## Ag3P11 (Cm)
r2SCAN+rVV10 results
ΔHf: -0.05 eV atom⁻¹

## Ga2Se3TeTl2 (R3m, #160), (0001) in-plane biaxial strain of +0.8%
PET-OMat-S+D3(BJ) (machine-learned potential) results
lowest optical-branch frequency at the BZ center (negative for an imaginary mode): 19.32 cm^-1

## O4SnZr (Cmmm, #65)
GW (G₀W₀@PBE) results
theoretical smallest direct gap: 3.813 eV

## ordered MgSe0.75Te0.25 (Cm, #8)
PET-MAD-S 1.6 (machine-learned potential) results
volume per atom: 28.1 Å³/atom

## RbS2Sc (P-3m1, #164)
RS-DDH results
theoretical smallest direct gap: 3.431 eV

## AgCrNi2 (P4/mmm, #123), pressurized to 5 GPa
MACE-MPA-0 (machine-learned potential) results
lowest optical-branch frequency at the BZ center (negative for an imaginary mode): 98.23 cm^-1

## TiW2O8 (P-3m1), on the lattice of HfW2O8
r2SCAN+rVV10 results
remark: doubtful: it relaxed to a cell whose proportions differ from the given one's by over 8%
theoretical smallest direct gap: 2.807 eV

## Ta3RuN4 (P-3m1)
DFT-PBEsol results
theoretical density: 13.98 g cm⁻³
average nearest-neighbor distance: 2.181 Å
a-axis length: 2.919 Å
unit-cell parameter c: 11.27 Å
mean distance d_avg of the 6 nearest atoms from the Ta site: 2.201 Å

## Al5CuMo2 (P4/mmm, #123)
DFT (r2SCAN) results
remark: doubtful
resistivity ρ at 300 K: 24.3 μΩ·cm

## Ca2O3V (Immm, #71), +0.8% axial strain in the [010] direction
HLE16 results
max. atomic spin moment ms: 2.877 μ_B

## CGa2LaMo2 (P4/mmm, #123)
HSE12s results
volume per atom: 17.1 Å³/atom

## Cl3GeH4N (R3, #146), pressurized to 2 GPa
vdW-DF2 results
volume per atom: 16.6 Å³/atom

## Mn2TaTi4V3 (Amm2, #38)
HSE12s results
remark: doubtful: the cell and its end members may not have kept one structure
mixing enthalpy with respect to I4/mmm Ti2V2Mn and I4/mmm Ti2Ta2Mn: 59.23 meV atom⁻¹

## ordered CdS0.8Te0.2 (I-4, #82)
BLYP+D3(BJ) results
theoretical VBM–CBM gap: 0.96 eV
experiment: CdS0.8Te0.2 (alloy, wurtzite, P63mc): optical gap 2.0 eV (film, direct allowed transition, optical transmission)

## Au2BaSi2 (Fmmm, #69)
optB88-vdW results
electronic DOS in a window of about ±0.4 eV centered on the Fermi energy: 0.369 states/eV per atom

## YTeI (P4/nmm)
DFT (r2SCAN) results
hole eff. mass (directional harmonic avg.): 0.396 m₀

## GeSi4Sn (P3m1, #156), +1.6% axial strain in the [0001] direction
PET-MAD-S 1.6 (machine-learned potential) results
volume per atom: 23.1 Å³/atom

## Be3O4Zn (I-42m, #121)
DD-RSH-CAM results
theoretical VBM–CBM gap: 8.23 eV

## NaLiAgSb (F-43m)
DFT (r2SCAN) results
theoretical VBM–CBM gap: 0.45 eV

## Fe5Nb (F-43m, #216), pressurized to 6 GPa
hybrid DFT (HSE06) results
electronic DOS in a window of about ±0.2 eV centered on the Fermi energy: 0.230 states/eV per atom
spin polarisation near the Fermi level: 12.55 %
max. atomic spin moment ms: 3.364 μ_B

## Ge2NiPtTi2 (P-4m2, #115)
N12-SX results
theoretical VBM–CBM gap: 0.62 eV

## SrInGa (P3m1)
hybrid DFT (HSE06) results
remark: doubtful: it relaxed to a cell whose proportions differ from the given one's by over 8%
volume per atom: 29.6 Å³/atom

## Ag2GeHgS2Te2 (C2, #5)
MACE-MPA-0 (machine-learned potential) results
ΔHf: -0.17 eV atom⁻¹

## Se3Ta2 (P21/m, #11), (010) in-plane biaxial strain of -2%
DFT (r2SCAN) results
remark: without LO-TO splitting
highest phonon wavenumber at q = 0 (without LO–TO splitting): 285 cm^-1

## SrCaSn2N4 (P4mm)
r2SCAN+D3(BJ)-ATM results
volume per atom: 16.0 Å³/atom

## CuHfPdPt (I-4m2, #119)
PET-MAD-S 1.6 (machine-learned potential) results
elastic stiffness constant C44: 76.95 GPa
VRH Poisson's ratio: 0.332
polycrystalline P-wave velocity: 4.233 km/s
transverse sound velocity vt of the polycrystalline aggregate: 2.125 km/s
θD^el: 286.1 K

## As2Li2PbSr (P-3m1, #164)
SevenNet-l3i5 (machine-learned potential) results
VRH shear modulus G: 22.34 GPa
Hill-averaged Young's modulus: 56.82 GPa
elastic stiffness constant C11: 75.77 GPa
elastic stiffness constant C12: 25.84 GPa
elastic stiffness constant C13: 29.23 GPa
elastic stiffness constant C33: 55.69 GPa

## 2H-AsGa
GFN1-xTB (tight binding) results
volume per atom: 24.1 Å³/atom
experiment: AsGa (F-43m): volume 22.59 Å³/atom (diffraction)

## BeSSe4Zn4 (R3m, #160)
DFT-PBEsol results
remark: without LO-TO splitting
highest phonon wavenumber at q = 0 (without LO–TO splitting): 525 cm^-1

## Rh3W2Zn (P4/mmm, #123)
DFT (r2SCAN) results
ΔHf: -0.28 eV atom⁻¹

## AgSbSi (R3m, #160)
DFT-PBEsol results
volume per atom: 27.7 Å³/atom

## CoCu2NPd (P4/mmm, #123), (001) in-plane biaxial strain of -1.5%
DFT (r2SCAN) results
net magnetic moment μ: 0.37 μB per atom